r²SCAN run on NaCl-type cesium fluoride finished: volume = 27.2 Å³/atom [lab value: volume 27.11 Å³/atom (diffraction)]
GGA-PBEsol run on double perovskite calcium magnesium tungstate finished: volume = 11.5 Å³/atom [lab value: volume 11.60 Å³/atom (293 K, diffraction)]